LDA run on ReSi11N16 (P1) finished: largest atomic spin magnetic moment = 0.653 μ_B
HSE06+D3(BJ) run on Zr3SSe3Te2 (P3m1), As substituting for Te (site 1 of 2), 1 in 8 finished: average DOS within approximately ±0.4 eV of the Fermi level = 0.137 states/eV per atom
r²SCAN+D3(BJ)-ATM run on Al2Zr3O (P4132) finished: average DOS within approximately ±0.4 eV of the Fermi level = 0.466 states/eV per atom
HSE run on Ag4Al3 (Cm), (010) surface, 4.4 Å film finished: work function φ = 4.42 eV
r²SCAN+SOC run on In6GaN7 (R-3), Y substituting for In, 1 in 12 (remark: doubtful: it includes the strain energy of another functional's geometry) finished: substitution energy E_sub = -4.20 eV
GGA-PBEsol run on AlCuCoIr, (110)-oriented film, thickness: approx. 8 Å finished: unit cell dimension a = 4.104 Å, length of lattice vector b = 5.804 Å, average nearest-neighbour interatomic distance = 2.487 Å, thickness between the outermost atoms = 6.684 Å
HSE run on (100)-oriented ramsdellite TiO2 surface, 18.8 Å thin film finished: computed electronic band gap = 4.23 eV; vs measured: bulk TiO2 (anatase, I41/amd): band gap = 3.3 eV (powder, UV-vis diffuse reflectance)
HSE run on Cu2Si (P-62m), neutral H at an interstitial site (H_i), 27-atom cell, Cu-rich growth conditions (remark: doubtful: it includes the strain energy of another functional's geometry) finished: E_form = 1.58 eV
r²SCAN run on Mo3Ta2Ti (P4/mmm), neutral Ta vacancy (VTa), 24-site supercell, all Δμ = 0 relative to the elemental phases finished: E_form = 4.51 eV
GGA-PBEsol run on (11-20)-oriented ordered In0.5Ga0.5P surface (R-3m), 8.0 Å thin film finished: conduction band minimum below the vacuum level = 4.12 eV
r²SCAN+rVV10 run on Zr2Pd2Ag2InAl (P-4m2), Cd substituting for In, 1 in 4 finished: average DOS within approximately ±0.4 eV of the Fermi level = 0.434 states/eV per atom
MS-PBEl run on Ga3In3S2Te4 (Cm), two-dimensional (2D) nanosheet, 2L finished: conduction band minimum below the vacuum level = 3.88 eV
GGA-PBEsol run on SnPbSSe (R3m), neutral interstitial S (S_i), 32-atom host supercell finished: maximum host-atom displacement = 1.037 Å
HSE run on (110)-oriented AuNiTi2 surface (P4mm), 11.1 Å thin film (remark: doubtful: it includes the strain energy of another functional's geometry) finished: surface energy σ = 1.67 J m⁻²
r²SCAN run on Au4Ta (C2/m), substitutional Cd on the Au site (CdAu) (site 2 of 2), 1/24 substitution finished: average DOS within approximately ±0.4 eV of the Fermi level = 0.595 states/eV per atom
r²SCAN+D4 run on Ga3AlN3As (Pm), neutral Ga vacancy (site 1 of 6), 32-atom cell, from the pure elements (remark: doubtful: it includes the strain energy of another functional's geometry) finished: E_form = 2.25 eV
PET-MAD-S 1.6 (machine-learned potential) run on (001)-oriented PtIr surface (I41/amd), 3.9 Å thin film finished: surface energy σ = 2.55 J m⁻²
PET-OMat-S (machine-learned potential) run on ordered Hf0.5Ti0.5S0.5Se1.5, substitutional Ga on the Ti site (GaTi) in a sheet, 1/6 substitution finished: substitution energy E_sub = 2.61 eV
GGA-PBEsol run on Ir3Ru3V2 (P-6m2), substitutional Cu on the Ir site (Cu_Ir), 1/9 substitution finished: average DOS within approximately ±0.4 eV of the Fermi level = 1.000 states/eV per atom
PET-OMat-S (machine-learned potential) run on Rb2Cu2Mn2TeS3 (C2) (remark: not the ground state) finished: V/N = 24.4 Å^3/atom
r²SCAN run on WAs2 (C2/m) finished: unit cell dimension a = 9.078 Å, length of lattice vector b = 3.348 Å, c-axis lattice parameter = 7.714 Å; vs measured: a = 9.079, b = 3.318, c = 7.692 Å (on the paper's own axes)
HSE run on Zr4AuGa (P4/mcc), neutral Zr-on-Au antisite, 24-atom cell finished: average DOS within approximately ±0.4 eV of the Fermi level = 0.902 states/eV per atom
LDA run on Y4Ba3O9 (R3), substitutional Au on the Y site (AuY) (site 4 of 4), Au doping level: 25% finished: cell spin magnetic moment = 2 μ_B, largest atomic spin magnetic moment = 0.770 μ_B
GGA-PBEsol run on ZrY2MgO6 (P21/c), neutral Mg vacancy (VMg), 40-atom host supercell finished: cell spin magnetic moment = 1.997 μ_B, largest atomic spin magnetic moment = 0.249 μ_B
EAM (force field) run on Pd4Pt4Fe (I4/mmm) finished: K_0 = 266 GPa
r²SCAN run on FeCoNi3 (Cmcm), (001) surface, 13.9 Å film finished: magnetic moment per atom = 1.39 μB/atom
r²SCAN run on (111)-oriented RhIr3 surface (Pm-3m), 13.2 Å thin film finished: average nearest-neighbour interatomic distance = 2.673 Å, z_max − z_min of the slab's atomic positions = 10.99 Å, smallest interatomic separation = 2.662 Å
GGA-PBEsol run on Fe2Pt3 (Fdd2), (100) surface, 4.6 Å film finished: computed electronic band gap = 0.00 eV
MACE-MPA-0 (machine-learned potential) run on Ga4SiGeSe2 (I-4) finished: Hill-averaged shear modulus G_H = 20.03 GPa, aggregate Young's modulus Y (VRH) = 52.95 GPa, frequency of the highest optical mode at Γ in the computed cell = 313.7 1/cm, alloy formation enthalpy from the I-42d parent compounds Ga2GeSe and Ga2SiSe = -1.593 meV per atom, VRH Poisson's ratio = 0.322, longitudinal sound velocity v_l (polycrystalline) = 4.058 km/s
r²SCAN run on Pd3BaO4 (Pm-3n) finished: computed electronic band gap = 0.00 eV
PET-OMAD-S (machine-learned potential) run on Co2Sc5As (Fmmm), substitutional Pb on the As site (PbAs), 1/4 substitution finished: substitution energy E_sub = 1.79 eV
r²SCAN run on Nb2MoAl12 (Cm) finished: calculated density = 4.070 g cm⁻³, average nearest-neighbour interatomic distance = 2.650 Å, unit cell dimension a = 5.311 Å, length of lattice vector b = 17.95 Å, c-axis lattice parameter = 5.254 Å, β (conventional cell) = 99.46 °